Within r²SCAN0, hexagonal perovskite Nb₄Ba₅O₁₅ is found to have a ΔE_f of -3.24 eV/atom.

Within DFT-PBEsol, beta-Ga2O3 [C2/m] is found to have a ΔE_f of -1.92 eV/atom. In the lab, it shows a formation enthalpy of -260.3 kcal/mol (β, 298 K).

iridarsenite (IrAs2) [P21/c] was studied in r²SCAN+D4, where its ΔE_f equals -0.57 eV/atom.

FeOCl [Pmmn] was studied in B3LYP (remark: it relaxed far from the starting structure), where its ΔE_f equals -1.48 eV/atom. Experimentally, FeOCl (Pmmn) has a formation enthalpy of -411 kJ/mol (powder, 298.15 K, HCl solution calorimetry).

type-II clathrate Na₃Si₁₇ was studied in rVV10, where its ΔE_f equals 0.03 eV/atom.

Within DFT-r2SCAN, half-Heusler CoTiSb is found to have a ΔE_f of -0.65 eV/atom.

AlH3 [R-3c] was studied in SCAN, where its ΔE_f equals -0.09 eV/atom. Experiment gives it a formation enthalpy of -2.73 kcal/mol (298 K).

Within revPBE, NbPt3 [P21/m] is found to have a ΔE_f of -0.67 eV/atom.

Within r²SCAN+rVV10, L21 SnMnPd₂ is found to have a ΔE_f of -0.55 eV/atom.

Within SCAN, orthorhombic ScLaO₃ is found to have a ΔE_f of -3.88 eV/atom.

Within vdW-DF2, Sn₂Ir [Fm-3m] is found to have a ΔE_f of -0.14 eV/atom.

Within PET-OMATPES (a learned potential that was trained on r²SCAN), at its own relaxed structure and not DFT's, PbSiO₃ [P2/c] is found to have a ΔE_f of -2.35 eV/atom. When it is measured, the formation enthalpy is -2.3749 eV/atom (alamosite).

Within DFT-PBEsol, antifluorite K₂O is found to have a ΔE_f of -1.07 eV/atom. Experiment gives it a formation enthalpy of -363 kJ/mol (cubic).

Ga₃Fe [P4₂/mnm] was studied in PET-OMATPES (a learned potential that was trained on r²SCAN), at its own relaxed structure and not DFT's, where its ΔE_f equals -0.11 eV/atom. In experiments on it, the formation enthalpy is -99.2 kJ/mol, or -0.257 eV/atom (powder, 298 K, direct synthesis calorimetry).

erlichmanite (OsS₂) was studied in rVV10, where its ΔE_f equals -0.39 eV/atom. Experimentally, it has a formation enthalpy of -145 kJ/mol (cubic, 298 K).

layered perovskite Nb₂Sr₂O₇ [Cmc2₁] was studied in r²SCAN+D4, where its ΔE_f equals -3.24 eV/atom.